Computed values

epsilon-FeSi in P2_13, #198
functional: HSE06
remark: doubtful: the step to a band edge, which was taken from another method's bands, may not hold here
calculated lowest direct bandgap: 1.414 eV
experimental value: smallest direct gap = 0.07 eV (cubic FeSi (B20), single crystal, 7 K, spectroscopic ellipsometry)

TiAl2NbCo8 in P3m1, #156
functional: PBEsol
remark: doubtful
total magnetic moment per atom: 0.38 μB per atom

HfNiGeSi in Pmn2_1, #31, -1.2% biaxial strain in the (010) plane
functional: PBEsol
cell volume per atom: 14.5 Å3/atom

Ni4N in Pm-3m, #221
functional: PET-OMat-S (machine-learned potential)
compression modulus: 201 GPa

Cu2SiO4 in I4_1/amd, #141, +0.8% biaxial strain in the (001) plane
functional: PBE
relative change in the (001) interplanar spacing: -2.675 %

ordered Sn0.5Ge0.5O2, isolated sheet, -1.6% uniaxial strain along a shortest lattice vector
functional: HSE06
calculated bandgap: 4.84 eV

α-LiGaO2, -0.5% uniaxial strain along [0001]
functional: PBEsol
remark: without LO-TO splitting
highest optical phonon frequency at Γ: 567 cm^-1

Pd2Pt3 in R-3m, #166
functional: PBEsol
DOS within ~0.2 eV of E_F: 1.914 states/eV per atom

Hf4Zr3C3N4 in I4mm, #107, +2% uniaxial strain along [100]
functional: PBE
DOS within ~0.4 eV of E_F: 0.243 states/eV per atom
E_strained − E_unstrained: 6.004 meV per atom
axial stress under uniaxial loading (tensile positive): 8.010 GPa

Sr2ScTaO6 in P4/mmm, on the lattice of Sr2FeTaO6
functional: PBEsol
calculated bandgap: 1.19 eV

K2TlIn in F-43m, #216
functional: PET-OMat-S (machine-learned potential)
remark: without LO-TO splitting
highest optical phonon frequency at Γ: 120 cm^-1

Fe2N3 in P-3m1, #164
functional: PET-OMat-S (machine-learned potential)
remark: without LO-TO splitting
highest optical phonon frequency at Γ: 1256 cm^-1